First-principles data

compound & symmetry & case & functional & remark & result & expt. \\
\hline
tetragonal ordered In$_{0.5}$Ga$_{0.5}$Se$_{0.5}$Te$_{0.5}$ & #99 & - & optB88-vdW & - & calculated energy band gap 0.0 eV & - \\
cubic RuSi$_{2}$ & #225 & same cell size and shape as CoSi$_{2}$ & r2SCAN meta-GGA & - & density of states within about 0.2 eV of the Fermi energy 0.556 states/eV per atom & - \\
Ba3Mg2HgB3O9F3 & R3 & - & PBE+D3 & doubtful: the cell isn't fully relaxed & hole effective mass (harmonic mean over directions) 2.863 m_e & - \\
NiSb2 & Pnnm & - & DFT (PBEsol) & - & V/N 22 Å³ per atom & volume = 20.95 Å³/atom (diffraction) \\
palmierite-type Ba3Nb2O8 & R-3m & - & r2SCAN meta-GGA & doubtful & shortest center-to-vertex distance in the Ba coordination polyhedron 2.569 angstrom & - \\
wurtzite CdSe & #186 & - & GLLB-SC & - & calculated energy band gap 1.5 eV & band gap = 1.7 eV (bulk) \\
monoclinic BaB$_{2}$S$_{4}$ & #9 & (100) biaxial strain, ε = -1.2% & DFT (PBEsol) & - & first-shell Ba bond distance (max.) 3.372 angstrom; ε$_{⊥}$ (normal to the (100) plane) 1.293 % & - \\
orthorhombic La$_{3}$Si$_{2}$N$_{3}$O$_{4}$ & #71 & +2.25% (001) biaxial strain, out-of-plane dimension fixed & revTPSS & - & calculated direct gap E$_{g}$,dir 1.462 eV & - \\
Sn3N4 & I-43d & - & rev-vdW-DF2 & - & arithmetic mean of the Voigt and Reuss shear moduli 46.96 GPa; polycrystalline Young's modulus (Hill) 120.9 GPa; elastic stiffness coefficient c$_{11}$ 123.0 GPa; elastic stiffness coefficient c$_{12}$ 80.22 GPa; elastic stiffness coefficient c$_{44}$ 78.97 GPa & Sn3N4 (γ, spinel, Fd-3m): shear modulus = 64 GPa (nanoindentation) \\
tetragonal BaPbTi$_{2}$O$_{6}$ & #107 & - & revTPSS & doubtful & hole effective mass (harmonic mean over directions) 0.886 m_e & - \\
Hf3NbO8 & Pmm2 & - & SevenNet-l3i5 (machine-learned potential) & - & lowest zone-centre optic mode frequency (negative when imaginary) 50.62 cm-1 & - \\
tetragonal Mn$_{2}$CoNi$_{2}$ & #107 & - & MACE-MPA-0 (machine-learned potential) & - & elastic stiffness coefficient c$_{44}$ 130.6 GPa; Voigt-Reuss-Hill Poisson ratio ν$_{VRH}$ 0.299; polycrystalline P-wave velocity 5.901 km s⁻¹; speed of sound (shear waves, polycrystal) 3.157 km s⁻¹; Debye temperature (elastic) 472.8 K & - \\
orthorhombic MgZnSiO$_{4}$ & #74 & (001) biaxial strain, ε = +1.6% & MACE-MPA-0 (machine-learned potential) & - & V/N 10 Å³ per atom & - \\
HfPt2Se6 & C2/m & - & PBE+D3(BJ) & - & V/N 22 Å³ per atom & - \\
orthorhombic InPO$_{4}$ & #62 & - & PBE0@PBE & - & calculated direct gap E$_{g}$,dir 5.802 eV & - \\
cubic CsGeBr3 & Pm-3m & - & AM05 & - & V/N 34 Å³ per atom & - \\